Simulation summary

Calculations on tetragonal LaNaO4V (space group P4/nmm, No. 129) with PBEsol+SOC (remark: not the ground state) yield a magnetic moment of 0.11 Bohr magnetons per atom. Experiment gives unstrained Y2O3 (bixbyite, Ia-3) a band gap of 5.5 eV. Calculations on A-type Y2O3 (space group P-3m1) (+3.6% shear strain between [0001] and [11-20]) with hybrid DFT (HSE06) yield a computed energy band gap of 5.73 eV.